Simulation summary

## Cl$_2$Cs$_2$I$_2$Sn in Fmm2, no. 42
r2SCAN+rVV10 results
V/N: 41.6 Å^3/atom

## PtS$_2$Tl$_2$ in Cmc2$_1$, no. 36
r2SCAN+rVV10 results
V/N: 24.4 Å^3/atom

## BaAu in Cmcm
r2SCAN results
V/N: 33.7 Å^3/atom
experiment: BaAu (Pnma): volume = 32.83 Å³/atom (diffraction)

## TlSbS2 in P21
r2SCAN results
V/N: 29.9 Å^3/atom
experiment: TlSbS2 (P-1): volume = 26.66 Å³/atom (diffraction)